{"compound": "WSeS", "space_group": "P-3m1, no. 164", "system": "ε_[1-100] = +2.4%, uniaxial", "method": "HSE06@PBE", "calculated Eg [eV]": 1.17, "experiment": "WSeS (P3m1): optical gap = 1.9 eV (film, 1 layer, 0 K, photoluminescence)"}
{"compound": "AgNaCl2", "space_group": "P-3m1, no. 164", "method": "LDA", "calculated Eg [eV]": 1.30}
{"compound": "Mg3N2O8", "space_group": "P2_1/c, no. 14", "system": "ε_[001] = -2%, uniaxial", "method": "PBE0@PBE", "calculated Eg [eV]": 7.98}
{"compound": "ordered Mg0.5Zn0.5Te", "space_group": "P3m1, no. 156", "method": "revPBE", "calculated Eg [eV]": 1.50}
{"compound": "Ge3P4", "space_group": "P31c, no. 159", "method": "HSE06@PBE", "calculated Eg [eV]": 0.57}
{"compound": "NiPtGeSi", "space_group": "Pmc2_1, no. 26", "system": "biaxial ε∥ = -1%, (001) plane", "method": "vdW-DF-C09", "calculated Eg [eV]": 0.00}
{"compound": "TiSnO2S", "space_group": "Pmm2, no. 25", "method": "HSE06", "calculated Eg [eV]": 0.27}
{"compound": "Rb2SnI6", "space_group": "Fm-3m", "system": "+2.4% biaxial strain in the (001) plane", "method": "mBJ", "calculated Eg [eV]": 0.80}
{"compound": "NiCoMo4", "space_group": "R-3m, no. 166", "system": "pressurized to 6 GPa", "method": "LDA", "calculated Eg [eV]": 0.00}
{"compound": "PbZnPdRu", "space_group": "P4mm, no. 99", "method": "LDA", "calculated Eg [eV]": 0.00}
{"compound": "MgZn3O4", "space_group": "Pmm2", "system": "-3% biaxial strain in the (001) plane", "method": "HSE06@PBE", "calculated Eg [eV]": 2.99, "experiment": "Mg0.25Zn0.75O (alloy, wurtzite, P63mc): band gap = 3.8 eV (film, 300 K, optical absorption)"}
{"compound": "Li6NBi", "space_group": "P-6m2", "system": "on the lattice of Li6NSb", "method": "SCAN", "calculated Eg [eV]": 0.00}
{"compound": "InB3N4", "space_group": "Pmm2, no. 25", "method": "PBE+D3", "calculated Eg [eV]": 0.00}
{"compound": "ZrGeSi4N8", "space_group": "R3m", "system": "+2% biaxial strain in the (11-20) plane", "method": "HSE06@PBE", "calculated Eg [eV]": 2.41}
{"compound": "Bi3AsSe3", "space_group": "R3m, no. 160", "system": "at the lattice parameters of Tl3AsSe3", "method": "PBE", "calculated Eg [eV]": 0.30}
{"compound": "TaAl2KO6", "space_group": "P4mm, no. 99", "method": "HSEsol", "calculated Eg [eV]": 1.63}